Computed values

[hybrid DFT (HSE06)] Ag2MgS3SeSi [Cm] (remark: without LO-TO splitting): highest optical phonon frequency at Γ = 507 cm^-1
[PET-OMat-S (machine-learned potential)] CaCo2O6 [P-31m] (remark: without LO-TO splitting): highest optical phonon frequency at Γ = 627 cm^-1
[DFT (PBEsol)] CsLiCdF6 [P312] (remark: without LO-TO splitting): highest optical phonon frequency at Γ = 434 cm^-1
[DFT (r2SCAN)] gamma-CMo, (0001) plane strained biaxially by +2%, remaining dimensions unchanged (remark: without LO-TO splitting): highest optical phonon frequency at Γ = 570 cm^-1
[PET-MAD-S 1.6 (machine-learned potential)] Mg3N3W [Cmcm] (remark: without LO-TO splitting): highest optical phonon frequency at Γ = 867 cm^-1
[HSE06+D3] Ag2I6Te [P-31m] (remark: without LO-TO splitting): highest optical phonon frequency at Γ = 158 cm^-1
[WC] ordered Na0.5Li0.5AuF4 [C2/m] (remark: without LO-TO splitting): highest optical phonon frequency at Γ = 584 cm^-1
[PET-OMat-S (machine-learned potential)] Nb2Pd [I4/mcm], on the lattice of Nb2Ni (remark: without LO-TO splitting): highest optical phonon frequency at Γ = 403 cm^-1
[BEEF-vdW] ordered ZrPTe0.5Se0.5 [Imm2] (remark: without LO-TO splitting): highest optical phonon frequency at Γ = 291 cm^-1
[DFT (r2SCAN)] BrNaO6Ra2 [Fm-3m], -1% (001) biaxial strain (remark: without LO-TO splitting): highest optical phonon frequency at Γ = 631 cm^-1
[optPBE-vdW] BaIn2Mg [Fm-3m] (remark: without LO-TO splitting): highest optical phonon frequency at Γ = 116 cm^-1
[MACE-MPA-0 (machine-learned potential)] AlLa2Pt2 [Immm], with the lattice vectors of La2Ni2Al (remark: without LO-TO splitting): highest optical phonon frequency at Γ = 322 cm^-1
[PET-OMat-S (machine-learned potential)] Mg2ZrN2 [P-3m1], -1% uniaxial strain along [0001] (remark: without LO-TO splitting): highest optical phonon frequency at Γ = 471 cm^-1
[hybrid DFT (HSE06)] alpha-Sn, +1% (110) biaxial strain (remark: without LO-TO splitting): highest optical phonon frequency at Γ = 192 cm^-1 [measured: Sn (diamond cubic (alpha-Sn), Fd-3m): highest zone-centre phonon = 198 cm⁻¹ (film, 300 K, Raman spectroscopy)]
[hybrid DFT (HSE06)] CGeSiSn [Cc] (remark: without LO-TO splitting): highest optical phonon frequency at Γ = 749 cm^-1
[DFT (r2SCAN)] O2SY2 [P-3m1], with the lattice vectors of Bi2O2S (remark: without LO-TO splitting): highest optical phonon frequency at Γ = 433 cm^-1
[hybrid DFT (HSE06)] C2MgMnO6 [R-3] (remark: without LO-TO splitting): highest optical phonon frequency at Γ = 1482 cm^-1
[DFT (PBEsol)] LaO8ScTa2 [C2], -3% (100) biaxial strain (remark: without LO-TO splitting): highest optical phonon frequency at Γ = 815 cm^-1
[SevenNet-l3i5 (machine-learned potential)] AsGa2Al2N5 [R3m] (remark: without LO-TO splitting): highest optical phonon frequency at Γ = 738 cm^-1
[DFT (PBEsol)] Ag2Al2Mg [C2/m], under 4.5 GPa pressure (remark: without LO-TO splitting): highest optical phonon frequency at Γ = 363 cm^-1
[DFT (PBEsol)] Si4C3Ge [Pmm2], at 6 GPa (remark: without LO-TO splitting): highest optical phonon frequency at Γ = 834 cm^-1
[optB88-vdW] tetragonal IrV (remark: without LO-TO splitting): highest optical phonon frequency at Γ = 236 cm^-1
[DFT (PBEsol)] HgPbSTe [Pmm2], with the lattice vectors of CdHgSTe (remark: without LO-TO splitting): highest optical phonon frequency at Γ = 295 cm^-1
[hybrid DFT (HSE06)] Fe3MoSi2 [P4/mmm] (remark: without LO-TO splitting): highest optical phonon frequency at Γ = 483 cm^-1